Calculated properties

PET-OMat-S (machine-learned potential) predicts that triclinic CuO4W in P-1 (+1.2% biaxial strain in the (001) plane) has a volume per atom of 12.0 Å³ per atom. In experiments on unstrained CuO4W (P-1), the volume is 11.02 Å³/atom (diffraction).
MACE-MPA-0 (machine-learned potential) predicts that Zr2PdAg3Al2 in P3m1 has a volume per atom of 18.6 Å³ per atom.
r2SCAN+D3(BJ) gives C20H28S4 in P-1 (remark: doubtful: the cell isn't fully relaxed) a volume per atom of 9.3 Å³ per atom. In experiments on it, the volume is 9.83 Å³/atom (293 K, diffraction).
DFT (LDA) predicts that PuGa in Pm-3m has a volume per atom of 20.5 Å³ per atom.
HSE12 predicts that Hf2S3 in C2/m has a volume per atom of 19.6 Å³ per atom.
DFT-PBEsol gives K4NiPdS4 in C2/m (-2.4% biaxial strain in the (001) plane) a volume per atom of 22.1 Å³ per atom.
DFT-r2SCAN gives γ′-Co3Nb (+0.8% uniaxial strain along [001]) a volume per atom of 11.7 Å³ per atom.
PET-MAD-S 1.6 (machine-learned potential) gives Ba2CdF2Se2 in P-4m2 a volume per atom of 25.1 Å³ per atom.
optB88-vdW gives Cu2HgO4Si in Pmn21 (-2.25% uniaxial strain along [010]) a volume per atom of 12.2 Å³ per atom.
r2SCAN+rVV10 predicts that Zr2MnZn in P4/mmm has a volume per atom of 17.0 Å³ per atom.
DFT-HSE06 gives AsCaHg in C2/m a volume per atom of 25.8 Å³ per atom.
DFT-PBEsol predicts that In2HfSiO7 in Cm (+1.6% uniaxial strain along [001]) has a volume per atom of 13.6 Å³ per atom.